Computed values

CaRuPb2O6 in R-3, +1.5% uniaxial strain along [1-100] / HSE06 hybrid DFT / calculated band-gap energy 0.00 eV
CeGa in Cmcm, +2% equibiaxial strain in (001) / rMS-RPBEl / calculated band-gap energy 0.00 eV
PdS2 in Pnnm, +3.6% biaxial strain in the (100) plane / HSE06 hybrid DFT / calculated band-gap energy 0.00 eV; vs measured: unstrained PdS2 (Pbca): band gap 0.7 eV
SrCaMg4Al4N8 in P1 / GLLB-SC / calculated band-gap energy 4.50 eV
pentaniobium trisilicide in I4/mcm / HISS / calculated band-gap energy 0.00 eV; vs measured: band gap 0 eV (metallic, no gap)
barium zincate in P4/nmm / PBEsol+D3(BJ) / calculated band-gap energy 1.97 eV
Mg7Bi2 in P-31m / HLE17 / calculated band-gap energy 0.00 eV
TiCr2 in Fd-3m / HSE06 hybrid DFT / calculated band-gap energy 0.00 eV
Hf5C4O in R-3m, [11-20] axis strained uniaxially by -3% / HSE12 / calculated band-gap energy 0.00 eV
lead metastannate in R-3c, at a pressure of 6 GPa / r2SCAN+D3(BJ) / calculated band-gap energy 2.49 eV; vs measured: PbSnO3 (Fd-3m) at ambient pressure: band gap 2.8 eV (powder, UV-vis diffuse reflectance)
CuAu-ordered In0.5Ga0.5P, +2.4% equibiaxial strain in (001) / GW (G0W0@PBEsol) / calculated band-gap energy 1.40 eV; vs measured: In0.5Ga0.5P (phase not stated): band gap 1.83 eV (p-type)
ordered In0.25Al0.75P in Amm2, -1% equibiaxial strain in (100) / r2SCAN0 / calculated band-gap energy 3.01 eV
La2Pt5Si2 in P4/mmm / HSE06 hybrid DFT / calculated band-gap energy 0.00 eV
C10H8Cl2CuI2N2 in P-1, [100] axis strained uniaxially by +0.5% / HSEsol / calculated band-gap energy 2.86 eV
ZnTe in Pnma, at 0.5 GPa / HSE06 hybrid DFT / calculated band-gap energy 2.03 eV; vs measured: ZnTe (F-43m) at ambient pressure: band gap 2.26 eV (bulk)
Au5Bi in P2/m / HSE12 (remark: doubtful: it relaxed to a cell whose proportions differ from the given one's by over 8%) / calculated band-gap energy 0.00 eV